Calculated properties

formula & space group & case & method & remark & result & experiment \\
\hline
B82 Ni$_2$In & - & pressure: 6 GPa & LAK & - & mean density of states in a window of roughly ±0.2 eV centred on E$_F$ 0.611 states/eV per atom & - \\
Os2Si3 & P-4c2 & - & r2SCAN+rVV10 & doubtful: it includes the strain energy of another functional's geometry & ΔE$_f$ -0.4 eV atom⁻¹ & Os2Si3 (Pbcn): formation enthalpy = -49.5 kcal/mol, or -0.429 eV/atom (298 K) \\
InWO3 & Pm-3m & started as R3c & PBEsol & - & energy relative to the Pm-3m phase -1.16 meV atom⁻¹ & - \\
Hf3SnO8 & P-4m2 & at 4 GPa & r2SCAN & - & volume 11 Å3/atom & - \\
α-Ti & P6$_3$/mmc & pressure: 12 GPa & MEAM (force field) & - & volume 16 Å3/atom & Ti (P63/mmc) at ambient pressure: volume = 17.66 Å³/atom (diffraction) \\
TiNbMo$_2$ & Imm2 & +1.6% (001) biaxial strain & PBEsol & - & distance from titanium to the furthest atom in its first coordination sphere 3.207 Å; ε$_⊥$ (normal to the (001) plane) -1.789 % & - \\
InGa$_2$AlS$_4$ & P3m1 & - & PBE+D3(BJ) & - & theoretical density 3.750 g cm⁻³; average nearest-neighbor distance 2.391 Å; a 3.651 Å; c lattice constant 31.41 Å; average of the 3 shortest interatomic distances from the S site 2.391 Å & - \\
SnGe2SiO8 & Pmmm & -0.75% biaxial strain in the (001) plane & MACE-MPA-0 (machine-learned potential) & - & energy relative to the unstrained structure 2.253 meV atom⁻¹; half-trace of the in-plane stress tensor (compression negative) -4.874 GPa & - \\
Co2Pd3Ni3Ge8 & Pm & - & SevenNet-0 (machine-learned potential) & - & frequency of the lowest Γ-point optical mode (negative values denote imaginary frequencies) 46.17 1/cm & - \\
PtNiGe$_3$ & P3m1 & - & r2SCAN & - & mean density of states in a window of roughly ±0.2 eV centred on E$_F$ 0.462 states/eV per atom & - \\
Al4PAs2Sb & Pmm2 & - & PBE & - & calculated bandgap energy 0.8 eV & - \\
CoAgCu$_2$ & C2/m & +3% (001) biaxial strain & EAM (force field) & - & volume 13 Å3/atom & - \\
Gd$_2$TiN$_3$ & Immm & +2% (100) biaxial strain & PBEsol & - & net magnetic moment μ 2.3 μ_B/atom & - \\
CuBiO$_2$ & P4mm & - & PBE+D3(BJ) & - & calculated bandgap energy 0.0 eV & - \\
LaNi$_2$Sn$_2$ & I4/mmm & - & MACE-MPA-0 (machine-learned potential) & - & ΔE$_f$ -0.5 eV atom⁻¹ & - \\
In$_2$GaAs$_2$Sb & P3m1 & - & PBEsol & - & a 4.304 Å; c lattice constant 10.60 Å; theoretical density 5.575 g cm⁻³; average nearest-neighbor distance 2.585 Å; shortest bond length from As to its first coordination sphere 2.469 Å; distance from arsenic to the furthest atom in its first coordination sphere 2.634 Å & - \\
La$_5$LuO$_9$ & Cm & - & PBEsol0 & - & calculated bandgap energy 6.0 eV & - \\
LiGaO2 & P4/mmm & - & PBE+D3 & doubtful & CBM effective mass 0.16 m_e & - \\
MnFeNi$_6$ & P4/mmm & - & MACE-MPA-0 (machine-learned potential) & - & C$_{44}$ 129.5 GPa & - \\
WTe2 & - & sheet & r2SCAN & - & CBM depth below vacuum 3.7 eV & - \\
CsCl-type AgBr & Pm-3m & - & PET-OMAD-S (machine-learned potential) & - & volume 21 Å3/atom & AgBr (Fm-3m): volume = 24.07 Å³/atom (diffraction) \\
Ca$_2$ZnN$_2$ & I4/mmm & +1.6% (001) biaxial strain & PBEsol & doubtful & average ε$_∞$ 6.396; isotropically averaged refractive index n(λ → ∞) 2.529 & - \\
TaMo$_3$S$_8$ & P-6m2 & (0001) biaxial strain, ε$_∥$ = -1.5%, ε$_⊥$ = 0 & PBE+D3(BJ) & - & mean density of states in a window of roughly ±0.4 eV centred on E$_F$ 0.174 states/eV per atom; energy relative to the unstrained structure 7.462 meV atom⁻¹; half-trace of the in-plane stress tensor (compression negative) -4.514 GPa & - \\
Li$_3$Ag$_3$SbAs & P3m1 & - & r2SCAN & - & calculated bandgap energy 0.0 eV & - \\
WMoSe2Te2 & P-6m2 & - & PBE+D3(BJ) & - & B$_0$ 54 GPa & - \\
TaMoCo6 & P4/mmm & +3% biaxial strain in the (001) plane & PBE & - & mean density of states in a window of roughly ±0.2 eV centred on E$_F$ 0.778 states/eV per atom; DOS spin polarization near E$_F$ -30.26 %; highest spin magnetic moment among all atomic sites 0.664 μ_B; energy relative to the unstrained structure 20.88 meV atom⁻¹; half-trace of the in-plane stress tensor (compression negative) 9.050 GPa & - \\
Mg3P2 & P-3m1 & - & PBE & - & frequency of the lowest Γ-point optical mode (negative values denote imaginary frequencies) 167.2 1/cm & - \\
HfSiO$_4$ & I4$_1$md & - & SCAN & - & reciprocal of the direction-averaged inverse hole effective mass 1.812 m_e & - \\
RuAl$_2$ & I4/mmm & uniaxially strained by +2% along [100], zero transverse strain & PBE & - & frequency of the lowest Γ-point optical mode (negative values denote imaginary frequencies) 236.1 1/cm & - \\
Al4P3As & Amm2 & - & GFN1-xTB (tight binding) & without LO-TO splitting & ω$_{max}$(Γ) 384 1/cm & - \\
SnSTe & P2$_1$/m & (010) biaxial strain, ε$_∥$ = +3%, ε$_⊥$ = 0 & PBE+D3(BJ) & - & average nearest-neighbor distance 2.745 Å; shortest bond length from Sn to its first coordination sphere 2.632 Å; distance from tin to the furthest atom in its first coordination sphere 2.983 Å & - \\
Cu$_3$NbS$_2$Te$_2$ & Cmm2 & - & PET-OMat-S (machine-learned potential) & - & volume 23 Å3/atom & - \\